compound & space group & method & result & expt. \\
\hline
zinc-blende GaN & - & optB88-vdW & Poisson's ratio (Hill average) 0.253; Vickers hardness (empirical estimate) 15.16 GPa; longitudinal speed of sound in a polycrystal 7.209 km/s; transverse speed of sound in a polycrystal 4.146 km/s; elastic Debye temperature 600.4 K & Knoop hardness = 1830 kgf/mm² (zincblende); GaN (P63mc): Poisson's ratio = 0.255 (isotropic average of measured elastic constants), longitudinal speed of sound = 7.8 km/s (from the single-crystal elastic constants), transverse speed of sound = 4.444 km/s (single crystal, average of measured single-crystal elastic constants); GaN (wurtzite, P63mc): Debye temperature = 600 K \\
GeZrO₃ & Pm-3m, No. 221 & DFT (PBEsol) & Poisson's ratio (Hill average) 0.320; longitudinal speed of sound in a polycrystal 7.147 km/s; transverse speed of sound in a polycrystal 3.680 km/s; elastic Debye temperature 514.2 K & - \\
diamond cubic Si & Fd-3m, No. 227 & DFT (PBEsol) & Poisson's ratio (Hill average) 0.231; Vickers hardness (empirical estimate) 9.304 GPa; longitudinal speed of sound in a polycrystal 8.696 km/s; transverse speed of sound in a polycrystal 5.145 km/s; elastic Debye temperature 624.8 K & Poisson's ratio = 0.28 (cubic), Vickers hardness = 12 GPa, longitudinal speed of sound = 9 km/s (cubic), transverse speed of sound = 5.84 km/s (approximate), Debye temperature = 625 K (approximate value) \\
Cu₂O & Pn-3m, No. 224 & DFT (PBEsol) & Poisson's ratio (Hill average) 0.480; longitudinal speed of sound in a polycrystal 4.681 km/s & Poisson's ratio = 0.453 (Cu2O type, 293 K, Hill average from single-crystal elastic constants, ultrasonic pulse), longitudinal speed of sound = 4.5 km/s (single crystal) \\